PBE+D3 run on Al2 Ga1 Sb3 (space group No. 156) finished: volume = 29.7 Å³/atom
rigid-ion Morse (force field) run on ilmenite-type MnSnO₃, at 12 GPa finished: volume = 11.3 Å³/atom [measured: MnSnO3 (R-3) at ambient pressure: volume = 12.02 Å³/atom (diffraction)]
PBEsol run on Ge1 Hf2 O8 Si1 (space group No. 82) finished: volume = 9.9 Å³/atom
MACE-MPA-0 (machine-learned potential) run on Cr2 Ni1 Se4 (space group No. 227) finished: volume = 19.4 Å³/atom
r2SCAN run on C15 YIr₂ finished: volume = 17.9 Å³/atom [measured: volume = 17.75 Å³/atom (diffraction)]
rev-vdW-DF2 run on N5 Nb1 Ti2 Zr2 (space group No. 12), -2% biaxial strain in the (001) plane finished: volume = 10.6 Å³/atom
PBE run on Co3 Ni1 Si4 (space group No. 146), at 8 GPa finished: volume = 10.6 Å³/atom
MACE-MPA-0+D3(BJ) (machine-learned potential) run on Mo1 S1 Se3 W1 (space group No. 156), +1.6% uniaxial strain along [11-20] finished: volume = 19.9 Å³/atom
PBEsol run on Co3 Fe2 Pt3 (space group No. 99) finished: volume = 12.5 Å³/atom
SevenNet-l3i5 (machine-learned potential) run on Ba1 Hf1 O6 Sr1 Zr1 (space group No. 131) finished: volume = 14.8 Å³/atom
PET-MAD-S 1.6 (machine-learned potential) run on L11 NiCu (space group R-3m), at 2 GPa finished: volume = 10.7 Å³/atom
PBE+D3(BJ) run on Cl2 Fe2 O5 Sr3 (space group No. 139) finished: volume = 15.2 Å³/atom [measured: volume = 15.31 Å³/atom (diffraction)]
PET-OMat-S (machine-learned potential) run on cubic perovskite BaRuO₃ (space group No. 221), at 8 GPa finished: volume = 12.7 Å³/atom [measured: BaRuO3 (R-3m) at ambient pressure: volume = 13.78 Å³/atom (diffraction)]
MACE-MPA-0 (machine-learned potential) run on Al2 Co1 Mn1 (space group No. 123), +2.4% biaxial strain in the (110) plane finished: volume = 12.5 Å³/atom
r²SCAN+D3(BJ) run on GaAlP2 (space group P-4m2), +1.6% uniaxial strain along [100] finished: volume = 20.5 Å³/atom
WC run on Br6 Cs2 Cu1 Sb1 (space group No. 123) finished: volume = 32.8 Å³/atom
PBE run on Al2 As1 Sb1 (space group No. 160), -0.8% biaxial strain in the (0001) plane finished: volume = 26.5 Å³/atom
PBE+D3(BJ) run on In3PAs2 (space group P3m1) finished: volume = 27.8 Å³/atom
PBE run on B2 AlPd (space group Pm-3m) finished: volume = 14.5 Å³/atom
LDA run on C4 Mo1 Nb1 W2 (space group No. 35) finished: volume = 10.4 Å³/atom
rigid-ion Morse (force field) run on Ca1 O3 Sn1 (space group No. 148), at 12 GPa finished: volume = 12.4 Å³/atom [measured: Ca1 O3 Sn1 (R-3) at ambient pressure: volume = 13.29 Å³/atom (diffraction)]
PBE run on Hf2 K1 La1 O6 (space group No. 38), started as Amm2 finished: volume = 14.1 Å³/atom
PBEsol run on Ag1 Cu1 (space group No. 156) finished: volume = 14.3 Å³/atom
PBEsol run on hexagonal delafossite CuScO₂ finished: volume = 12.6 Å³/atom [measured: volume = 12.74 Å³/atom (290 K, diffraction)]